Simulation summary

Crystal & Symmetry & System & experiment & Theory & Result \\
\hline
cadmium zinc selenide Cd$_2$ZnSe$_3$ & #119 & 3 GPa & Cd2ZnSe3 (alloy, P63mc) at ambient pressure: band gap 1.99 eV (295 K, photoluminescence) & HSE06 & computed lowest direct band-gap energy E$_{dir}$ 1.827 eV \\
RbCaSbCl$_6$ & #149 & - & - & r2SCAN & wavenumber of the lowest-lying optical phonon at the Brillouin zone centre (negative if imaginary) 29.75 1/cm \\